DFT results

crystal  space group  case  method  volume [Å³ per atom]  expt.
Li3NiO2  P42/mnm  -  SevenNet-0 (machine-learned potential)  11  -
cubic NbFeF₆  #225  at 3 GPa  DFT-r2SCAN  16  NbFeF6 (R-3) at ambient pressure: volume = 14.85 Å³/atom (diffraction)
tetragonal InAg₄Ba₂Si₃  #115  -  HISS  23  -
hexagonal Ti₂CSb  #194  -  AM05  15  -
trigonal Fe₃YSr₂O₉  #164  -  DFT-r2SCAN  11  -
hexagonal Ta₄AuC₂Bi  #187  -  DFT-r2SCAN  16  -
orthorhombic Ga₄PAsSb₂  #38  -  DFT-HSE06  25  -
hcp Ru  P63/mmc  -  GFN1-xTB (tight binding)  14  volume = 13.57 Å³/atom (diffraction)